First-principles data

DFT-PBEsol predicts that substitutional tin on the molybdenum site (Sn_Mo) (site 2 of 2) in delta-molybdenum mononitride (#186) (1 in 16) has an average DOS within approximately ±0.4 eV of the Fermi level of 0.457 states/eV per atom.
SevenNet-l3i5 (machine-learned potential) gives substitutional lithium on the gallium site (Li_Ga) in FeGa (#221) (1 in 16) a substitution energy of 0.96 eV.
DFT (LDA) predicts that K2GeF6 (P-3m1) has a V/N of 12.8 Å3/atom. In the lab, it shows a volume of 14.13 Å³/atom (diffraction).
DFT-PBEsol predicts that a neutral Co-on-Si antisite in fluorite-type CoSi2 (Fm-3m) (24-atom cell) has an average DOS within approximately ±0.4 eV of the Fermi level of 0.412 states/eV per atom, a spin polarisation near the Fermi level of -0.54 %, a total magnetization of the cell of 0.627 μB and a largest atomic spin magnetic moment of 0.516 μB.
DFT (LDA) gives a nanosheet of ordered In0.5Ga0.5O (#156) (2 layers) (remark: doubtful) an electron work function of 4.74 eV.
DFT-PBEsol gives substitutional selenium on the antimony site (Se_Sb) in CuPt-ordered InAs0.5Sb0.5 (1 in 7) a substitution energy of -0.51 eV.
hybrid DFT (HSE06) predicts that the (001) surface plane of Ca3NAs (#62) (13.3 Å film) has a calculated band gap of 0.95 eV.
RPBE gives Ag substituting for Mg in Mg3ZnTe4 (P-43m) (1 in 12) (remark: doubtful) a total magnetization of the cell of 0.000 μB and a largest atomic spin magnetic moment of 0.000 μB.
revPBE gives Ta3Pb (#223) (remark: doubtful) an average DOS within approximately ±0.4 eV of the Fermi level of 0.875 states/eV per atom.
AM05 gives substitutional tin on the antimony site (Sn_Sb) (site 1 of 2) in a sheet of Bi2Sb4Se3Te6 (12.5% Sn) an electron work function of 4.85 eV.
PET-MAD-S 1.6+D3(BJ) (machine-learned potential) gives the (11-20) surface of GaAl3N4 (P3m1) (4.7 Å film) a surface energy γ of 2.64 J m-2.
WC predicts that TeSe5 (P1) (remark: doubtful: it includes the strain energy of another functional's geometry) has an enthalpy of mixing ΔH_mix with respect to pure P3121 tellurium and P3121 selenium of -6.970 meV per atom.